Calculated properties

With GGA-PBEsol, we obtain for Sc2ZnSnO6 (space group R3) a low-frequency dielectric constant of 18.

Calculations on Mg3ZnO4 (space group No. 6) with GGA-PBEsol yield a low-frequency dielectric constant of 7.

With r²SCAN, we obtain for HgZn4S5 (space group I-4) (+0.8% biaxial strain in the (001) plane) a low-frequency dielectric constant of 10.

With GGA-PBEsol, we obtain for GeO2 (space group No. 119) a low-frequency dielectric constant of 5. Experiment gives GeO2 (P42/mnm) a static permittivity of 14.5 (single crystal, in the basal plane, infrared reflectance).